First-principles data

LiTlTeCl₆ [P312, No. 149] | r2SCAN+rVV10 | volume 28.9 Å³/atom
Li2CaGeO4 [I-4] | r²SCAN | volume 12.3 Å³/atom [experiment: Li2CaGeO4 (I-42m): volume = 10.89 Å³/atom (diffraction)]
UOBr [P4/nmm, No. 129] | r2SCAN+rVV10 | volume 20.0 Å³/atom
SiH2Se [I-4] | r2SCAN+D4 | volume 19.2 Å³/atom
Sr₃SnTeS₇ [P6₃, No. 173] | r2SCANh | volume 27.5 Å³/atom
SrMnO₂ [P3₁21, No. 152] | r2SCAN+U | volume 16.0 Å³/atom
ScZr₆In [Pmmn, No. 59] | r²SCAN | volume 23.1 Å³/atom
Cs₂NaMnCl₆ [I4/mmm, No. 139] | r2SCAN+U | volume 28.1 Å³/atom
Li₂CoO₃ [C2/m, No. 12] | r2SCAN+U | volume 8.2 Å³/atom
VTcF₆ [R-3, No. 148] | HSE | volume 14.8 Å³/atom
LiMg₇Si₃P [R3m, No. 160] | r²SCAN | volume 20.5 Å³/atom
CaGeN₂ [I-42d, No. 122] | HSEsol | volume 12.8 Å³/atom
HfTeS [Cm, No. 8] | r2SCAN+rVV10 | volume 27.6 Å³/atom
Ir₆Ga₂B [Fm-3m, No. 225] | GGA-PBE | volume 14.0 Å³/atom
RbU₂O₆ [Cmcm, No. 63] | r²SCAN | volume 18.5 Å³/atom
Be₃P₂ [P4₂/nmc, No. 137] | HSEsol | volume 12.9 Å³/atom
Mo3P [I-42m] | GGA-PBE | volume 14.6 Å³/atom [experiment: volume = 14.46 Å³/atom (173 K, diffraction)]
Sc2Be3C3 [P63/mmc] | GGA-PBE | volume 9.6 Å³/atom
LiFeRuO₄ [Imma, No. 74] | r2SCAN+U | volume 10.4 Å³/atom
Cs₂ZrSe₃ [Cmcm, No. 63] | HSEsol | volume 36.5 Å³/atom
hcp Re | GGA-PBE | volume 14.9 Å³/atom [experiment: volume = 14.71 Å³/atom (diffraction)]
U₄B₁₅ [Amm2, No. 38] | GGA-PBE | volume 10.1 Å³/atom
CsB₃O₅ [Fdd2, No. 43] | r²SCAN | volume 14.5 Å³/atom [experiment: CsB3O5 (P212121): volume = 13.49 Å³/atom (diffraction)]
K2NaAgF6 [Fm-3m] | r²SCAN | volume 15.3 Å³/atom